Computed values

PtSnBr8 in P2 | vdW-DF-cx | volume 29.5 Å^3/atom
CsFeTiO₄ in F4̄3m | r2SCAN | volume 21.4 Å^3/atom
Cu₂GeO₄ in P2/m | r2SCAN | volume 10.1 Å^3/atom
Mn₃Co₄SiC in Pmmm | r2SCAN | volume 10.9 Å^3/atom
LaFeSi₂ in Cmcm | r2SCAN | volume 18.6 Å^3/atom
Cr6NiPt in Pm-3, no spin | r2SCAN | volume 11.9 Å^3/atom
Zr3Fe2Ge3 in Cmcm | r2SCAN | volume 16.9 Å^3/atom
CeRhZn in Pnma | r2SCAN | volume 19.4 Å^3/atom
LiZrSi in Pnma | PBE | volume 16.2 Å^3/atom
NaH₂SeI in Pmma | r2SCAN+rVV10 | volume 24.6 Å^3/atom
CrAsTe₃ in P3m1 | r2SCAN+rVV10 | volume 27.0 Å^3/atom
Tl₂CrO₄ in C2/m | PBE | volume 19.8 Å^3/atom [measured: Tl2CrO4 (Pnma): volume 17.91 Å³/atom (diffraction)]
Cs₂CdICl₃ in P2₁/m | r2SCAN+rVV10 | volume 38.3 Å^3/atom
Nb4Se in P42/m | r2SCAN | volume 18.6 Å^3/atom
Li5Be2Cd3P5 in P1, no spin | r2SCAN | volume 16.9 Å^3/atom
EuAu₂Al₂ in P4/nmm | r2SCAN | volume 20.6 Å^3/atom
GdSbO₄ in I4₁/a | r2SCAN | volume 13.0 Å^3/atom
ordered Rb₀.₅K₀.₅AuS₃ in C2 | r2SCAN+rVV10 | volume 26.3 Å^3/atom
LaAu₂GaGe in I4mm | r2SCAN | volume 20.9 Å^3/atom
MoB₂O₆ in P2 | r2SCAN | volume 12.6 Å^3/atom
CsK₂YF₆ in F4̄3m | r2SCAN | volume 20.5 Å^3/atom
Zr6Be7B16 in R-3m | r2SCAN | volume 9.1 Å^3/atom
CsRbSe2 in Imm2 | r2SCAN | volume 46.0 Å^3/atom
Ni₃AuSi₆ in R3̄m | r2SCAN | volume 13.7 Å^3/atom